First-principles data

compound, space group, case, method, remark, result, experimental value
Pb2HfTiO6, Pmm2, -, GGA-PBE, doubtful, electron effective mass 1.15 m_e, -
CuAl, Pm-3m, -, AM05, -, volume 12.9 Å³/atom, CuAl (C2/m): volume = 14.03 Å³/atom (diffraction)
BaMg2P2, "P-3m1, #164", "under biaxial strain of +2.25% in the (0001) plane, other dimensions fixed", WC, -, "hole mass (harmonic mean over directions) 0.318 m_e; energy relative to the unstrained cell 9.384 meV/atom; mean in-plane stress, positive in tension 2.692 GPa", -
hcp Ru, -, ε_biax = +1.5% in the (0001) plane, r²SCAN, -, strain normal to the (0001) plane -0.853 %, -
TaVWN3, "Amm2, #38", -, TPSS, -, density of states within about 0.2 eV of the Fermi level 0.422 states/eV per atom, -
V2FeZn3, "P63/mmc, #194", -, GGA-PBE, -, magnetic moment 0.00 μB/atom, -
SnS, -, "sheet, +1.5% biaxial strain in its plane", HSE03, -, calculated smallest direct gap 1.786 eV, -
CdZn5S6, "Cm, #8", ε_biax = +1.6% in the (100) plane, PET-OMat-S (machine-learned potential), -, "energy relative to the unstrained cell 3.835 meV/atom; mean in-plane stress, positive in tension 1.791 GPa", -
Pb3Zr2TiO9, Pm, +1.6% biaxial strain in the (010) plane, GGA-PBE, -, calculated band gap 2.57 eV, -
M'-type YTaO4, -, -, RPBE, -, hole mass (harmonic mean over directions) 1.968 m_e, -
AuBiTe2, "P3m1, #156", -, r²SCAN, -, density of states within about 0.2 eV of the Fermi level 0.250 states/eV per atom; mean Fermi velocity 4.608 10⁵ m/s, -
LuFe4B, P6/mmm, -, GGA-PBE, -, lattice constant a 5.005 Å; lattice constant c 7.006 Å, "a = 5.035 Å (CeCo4B type, 298 K)"
InGa2AlSe6, R3, -1.6% biaxial strain in the (0001) plane, GGA-PBEsol, doubtful, density of states within about 0.2 eV of the Fermi level 0.011 states/eV per atom, -
MnNi, R-3m, -, GGA-PBEsol, doubtful, density 9.170 g/cm³; mean distance to the nearest neighbour 2.421 Å; lattice constant a 2.421 Å; lattice constant c 12.16 Å; mean distance from the Mn site to its 12 nearest neighbours 2.442 Å, -
cubic perovskite SrFeO3, "Pm-3m, #221", opposite spins on successive (110) layers, GGA-PBE, -, density of states within about 0.4 eV of the Fermi level 0.288 states/eV per atom; largest spin moment on one atom 2.930 μB; energy relative to the ferromagnetic start 152.8 meV per Fe atom, "SrFeO3 (cubic perovskite, Pm-3m): ordered moment = 2.7 μB (for Fe, 77 K, stoichiometric, helical order)"
InGaS3, "R3c, #161", -, DFT-LDA, doubtful: it includes the strain energy of another functional's geometry, formation energy -0.65 eV/atom, -
WMo2, "Fmmm, #69", uniaxial strain ∥ [001]: +1%, EAM (force field), -, volume 15.8 Å³/atom, -
Ti3Al5, "Pmmm, #47", -, DFT-LDA, -, density of states within about 0.2 eV of the Fermi level 0.597 states/eV per atom, -
Cd5HgS3Se3, Cm, +2% biaxial strain in the (001) plane, Stillinger-Weber (force field), -, volume 27.0 Å³/atom, -
orthorhombic GdScO3, -, -, GGA-PBE, -, longest distance from Gd to its first shell of neighbours 2.897 Å, -
CoP, P-6m2, -, PET-OMat-S (machine-learned potential), -, formation energy -0.35 eV/atom, "CoP (orthorhombic, Pnma): formation enthalpy = -30 kcal/mol (298 K)"
Ga5AlP6, "Cm, #8", -, PET-MAD-S 1.6 (machine-learned potential), -, volume 20.3 Å³/atom, -
CaF2-type NiSi2, -, -, r²SCAN, without LO-TO splitting, highest zone-center phonon 334 cm-1, -
AgLaNCl, "R3m, #160", ε_biax = +1% in the (0001) plane, GGA-PBEsol, -, lattice constant a 3.867 Å; lattice constant c 18.47 Å; density 6.169 g/cm³; mean distance to the nearest neighbour 2.593 Å; shortest distance from Cl to its first shell of neighbours 3.010 Å; longest distance from Cl to its first shell of neighbours 3.023 Å, -
MoAl2, "I4/mmm, #139", -, r2SCAN+rVV10, -, density of states within about 0.2 eV of the Fermi level 0.857 states/eV per atom; mean Fermi velocity 3.264 10⁵ m/s, -
BaPbZr2O6, "Pmm2, #25", uniaxial strain ∥ [001]: +0.8%, MACE-MPA-0 (machine-learned potential), -, "energy relative to the unstrained cell 0.434 meV/atom; uniaxial stress, positive in tension 1.087 GPa", -
BaSnO2, -, two-dimensional structure, r2SCAN+rVV10, -, calculated band gap 1.28 eV, -
BaPdCdGa2, "P4/nmm, #129", -, GGA-PBEsol, -, calculated band gap 0.00 eV, -
ordered W0.25Mo0.75O3, "Pm, #6", -, HSE06@PBE, -, calculated band gap 2.92 eV, -
PbSiGe2, "P3m1, #156", "under biaxial strain of +3% in the (0001) plane, other dimensions fixed", PET-OMAD-S (machine-learned potential), -, "energy relative to the unstrained cell 16.88 meV/atom; mean in-plane stress, positive in tension 3.186 GPa", -
SrPrMn2O6, Pmn21, -, PBE+U, -, formation energy -2.73 eV/atom, -
NaNO3, R32, +6.75% shear strain between [1-100] and [0001], HSE, -, calculated smallest direct gap 5.370 eV, -